Calculated properties

- Cd2Sn2ZnSe5 (R3m): LDA density of states N(E) averaged over approximately E$_{F}$ ± 0.2 eV 0.101 states/eV per atom
- Ru2As3P (Pm), -1.2% biaxial strain in the (001) plane: HSE06 computed minimum direct energy gap 1.656 eV, E$_{strained}$ − E$_{unstrained}$ 6.583 meV per atom, avg. in-plane stress (+ = tension) -5.412 GPa
- ZrCoSi (Pnma), +2.4% biaxial strain in the (010) plane, other dimensions held: HSE06 computed band gap E$_{g}$ 0.00 eV
- Nb$_{2}$GaAl$_{3}$ (No. 166): PET-MAD-S 1.6 (machine-learned potential) atomic volume 15.5 Å^3/atom
- La2CCl2 (P-3m1): MACE-MPA-0+D3(BJ) (machine-learned potential) elastic stiffness c44 14.70 GPa, polycrystalline Poisson's ratio ν (Hill average) 0.300
- Cu$_{6}$Pd$_{2}$Sn$_{3}$Sb (No. 25): HSE06 density of states N(E) averaged over approximately E$_{F}$ ± 0.4 eV 0.325 states/eV per atom
- Fe$_{5}$Ni$_{6}$Ge (No. 71): r²SCAN E$_{f}$ -0.12 eV per atom
- LaAuZn (Pnma): PBEsol density of states N(E) averaged over approximately E$_{F}$ ± 0.4 eV 0.683 states/eV per atom, Hill shear modulus 25.76 GPa, Young's modulus E in the Hill approximation 69.82 GPa, highest Γ-point phonon frequency of the simulation cell 176.3 cm⁻¹, polycrystalline Poisson's ratio ν (Hill average) 0.355, longitudinal sound velocity v$_{l}$ (polycrystalline) 3.360 km/s
- Pb$_{2}$ZnSnTe$_{4}$ (No. 10): HSE06 (remark: doubtful: it includes the strain energy of another functional's geometry) E$_{f}$ -0.33 eV per atom
- cobalt (No. 225), spins parallel: optB88-vdW+SOC density of states N(E) averaged over approximately E$_{F}$ ± 0.4 eV 1.183 states/eV per atom, max. atomic spin moment m$_{s}$ 1.596 μ_B, max. abs. orbital moment on a single atom 0.068 μ_B [lab value: Co (cubic close-packed (fcc), nanocrystalline, Fm-3m): ordered moment = 1.8 μB (film, 21.6 nm, for Co, 300 K, SQUID magnetometry)]
- Ti3C2N (Immm): r²SCAN d$_{max}$ from C to its first coordination shell 2.155 Å
- Hf$_{3}$SSe$_{3}$Te$_{2}$ (No. 8), on the lattice of Pt3SSe3Te2: rev-vdW-DF2 density of states N(E) averaged over approximately E$_{F}$ ± 0.2 eV 0.164 states/eV per atom
- Ga$_{3}$N$_{2}$P (No. 155), on the lattice of Ga3N2As: HSE12s m$_{e}$* 0.28 m_0
- MnAu$_{5}$Ag$_{2}$ (No. 139): LDA computed band gap E$_{g}$ 0.00 eV
- CoCuAl (No. 107): BEEF-vdW density of states N(E) averaged over approximately E$_{F}$ ± 0.2 eV 0.502 states/eV per atom, Fermi velocity averaged over the Fermi surface 3.853 10⁵ m/s
- SnMo$_{2}$S$_{3}$Se$_{3}$ (No. 156): rev-vdW-DF2 density of states N(E) averaged over approximately E$_{F}$ ± 0.2 eV 0.222 states/eV per atom
- Pb$_{4}$Mg$_{2}$Se$_{5}$Te (No. 164): r²SCAN Debye temperature Θ$_{D}$ from the average sound velocity 222.5 K
- PbBi2Te2Se2 (P2/m): r2SCAN+rVV10 atomic volume 32.1 Å^3/atom
- Sb2TeO6 (Cmce): MACE-MPA-0+D3(BJ) (machine-learned potential) atomic volume 13.9 Å^3/atom
- In$_{2}$GaAlSe$_{4}$ (No. 82): TASK m$_{e}$* 0.74 m_0
- Ir6CoSi7 (P4/mmm): PBEsol density of states N(E) averaged over approximately E$_{F}$ ± 0.4 eV 0.506 states/eV per atom
- chalcopyrite magnesium germanium arsenide: HSE06 strong-absorption edge at α = 10 × 10⁴ cm⁻¹ 2.275 eV, reflectivity R(λ = 589 nm) 34.97 %, index of refraction n for 589 nm light 3.883, k at 589 nm 0.199, index of refraction n for 193 nm light 1.626, k at 193 nm 2.382
- Hf$_{7}$Si (No. 139): r²SCAN E$_{f}$ 0.01 eV per atom
- PtCuAl3 (Imm2): PET-OMat-S (machine-learned potential) E$_{f}$ -0.45 eV per atom
- MgCd$_{2}$S$_{2}$Se (No. 107): MACE-MPA-0 (machine-learned potential) atomic volume 21.0 Å^3/atom
- ScRuC$_{2}$ (No. 129): PET-OMat-S (machine-learned potential) Hill shear modulus 61.56 GPa, Young's modulus E in the Hill approximation 167.5 GPa, elastic stiffness c11 291.8 GPa, elastic stiffness c12 130.3 GPa, elastic stiffness c13 145.4 GPa, elastic stiffness c33 403.4 GPa
- HfZrSeO$_{5}$ (No. 6): r2SCAN+D3(BJ) (remark: doubtful) reciprocal of the direction-averaged inverse hole effective mass 0.663 m_0
- cubic BaFeO$_{3}$ (No. 221), +2.4% uniaxial strain along [111]: r²SCAN density of states N(E) averaged over approximately E$_{F}$ ± 0.2 eV 0.133 states/eV per atom, spin polarization P close to the Fermi level 73.13 %, max. atomic spin moment m$_{s}$ 3.473 μ_B, E$_{strained}$ − E$_{unstrained}$ 5.777 meV per atom, uniaxial normal stress (compression negative) 6.524 GPa
- AlBi3Mo4N12 (C2): PBEsol reciprocal of the direction-averaged inverse hole effective mass 0.968 m_0
- C$_{2}$H$_{8}$NO$_{2}$P (No. 14): r2SCAN+D3(BJ) m$_{e}$* 0.88 m_0
- Ir3Ru4 (Imm2): PBEsol density of states N(E) averaged over approximately E$_{F}$ ± 0.2 eV 0.901 states/eV per atom
- CdMg$_{7}$O$_{8}$ (No. 156): LDA (remark: doubtful: it includes the strain energy of another functional's geometry) E$_{f}$ -2.50 eV per atom